Computed values

GGA-PBEsol predicts that bismuth tantalate (BiTaO₄) (space group No. 115) has a volume of 12.2 Å³/atom. In the lab, BiTaO4 (Pnna) shows a volume of 13.72 Å³/atom (diffraction).
HSE predicts that BaSrB₂F₁₀ (space group No. 44) has a volume of 13.4 Å³/atom.
rVV10 predicts that C6H14N4O4Te2 (space group P-1) has a volume of 11.6 Å³/atom.
r²SCAN gives CsLuS₂ (space group No. 166) a volume of 27.9 Å³/atom.
SevenNet-0 (machine-learned potential) gives MnNi₂ (space group No. 11) (uniaxial [100] strain of -3%) a volume of 11.2 Å³/atom.
SevenNet-l3i5 (machine-learned potential) predicts that YInHf₂O₇ (space group No. 74) has a volume of 13.1 Å³/atom.
GGA-PBEsol predicts that Sc₂AsTe (space group No. 166) (uniaxial [112̄0] strain of +3%) has a volume of 22.4 Å³/atom.
PET-OMAD-S (machine-learned potential) gives Sn₃Si₃P₈ (space group No. 6) a volume of 22.8 Å³/atom.